Simulation summary

PBE run on vacancy-ordered double perovskite Cs₂SnCl₆ (Fm3̄m, #225) (remark: without LO-TO splitting) finished: highest phonon wavenumber at q = 0 (without LO–TO splitting) = 279 cm-1 [experiment: highest zone-centre phonon 308 cm⁻¹ (vacancy-ordered double perovskite, powder, Raman spectroscopy)]
LDA run on NiAs-type AlP (remark: without LO-TO splitting) finished: highest phonon wavenumber at q = 0 (without LO–TO splitting) = 434 cm-1
PET-OMAD-S (machine-learned potential) run on InAlPSb (P3m1, #156), +1.5% equibiaxial strain in (112̄0) (remark: without LO-TO splitting) finished: highest phonon wavenumber at q = 0 (without LO–TO splitting) = 386 cm-1
MACE-MPA-0 (machine-learned potential) run on Nb₆SiAs (Pm3̄, #200) (remark: without LO-TO splitting) finished: highest phonon wavenumber at q = 0 (without LO–TO splitting) = 264 cm-1
LDA run on B2 RuAl (remark: without LO-TO splitting) finished: highest phonon wavenumber at q = 0 (without LO–TO splitting) = 327 cm-1
PBE run on MgCdZnO₃ (P3m1, #156), uniaxially strained by +3% along [0001] (remark: without LO-TO splitting) finished: highest phonon wavenumber at q = 0 (without LO–TO splitting) = 549 cm-1
MACE-MPA-0 (machine-learned potential) run on BaPbZr₂O₆ (I4mm, #107) (remark: without LO-TO splitting) finished: highest phonon wavenumber at q = 0 (without LO–TO splitting) = 757 cm-1
PBE run on Al₂O₃ (R3̄, #148), under biaxial strain of -4.5% in the (0001) plane, other dimensions fixed (remark: without LO-TO splitting) finished: highest phonon wavenumber at q = 0 (without LO–TO splitting) = 803 cm-1 [experiment: unstrained Al2O3 (corundum, R-3c): highest zone-centre phonon 751 cm⁻¹ (ceramic, Raman backscattering)]
r2SCAN run on full-Heusler LiPd₂Ge (remark: without LO-TO splitting) finished: highest phonon wavenumber at q = 0 (without LO–TO splitting) = 394 cm-1
MACE-MPA-0 (machine-learned potential) run on LaPdBiSb (P4/nmm, #129) (remark: without LO-TO splitting) finished: highest phonon wavenumber at q = 0 (without LO–TO splitting) = 133 cm-1
PBE run on B2 TiPt (remark: without LO-TO splitting) finished: highest phonon wavenumber at q = 0 (without LO–TO splitting) = 138 cm-1
PBE run on Na₂BaMgP₂O₈ (P3̄, #147), -2.25% equibiaxial strain in (0001) (remark: without LO-TO splitting) finished: highest phonon wavenumber at q = 0 (without LO–TO splitting) = 1079 cm-1
PET-OMAD-S (machine-learned potential) run on SnCdSeTe (P4/mmm, #123) (remark: without LO-TO splitting) finished: highest phonon wavenumber at q = 0 (without LO–TO splitting) = 146 cm-1
PET-OMat-S (machine-learned potential) run on L10 AuCu, +2% equibiaxial strain in (001) (remark: without LO-TO splitting) finished: highest phonon wavenumber at q = 0 (without LO–TO splitting) = 185 cm-1
PBEsol run on NaLi₅P₂ (P3m1, #156) (remark: without LO-TO splitting) finished: highest phonon wavenumber at q = 0 (without LO–TO splitting) = 454 cm-1
SevenNet-0 (machine-learned potential) run on ZrTaCSi (R3m, #160) (remark: without LO-TO splitting) finished: highest phonon wavenumber at q = 0 (without LO–TO splitting) = 518 cm-1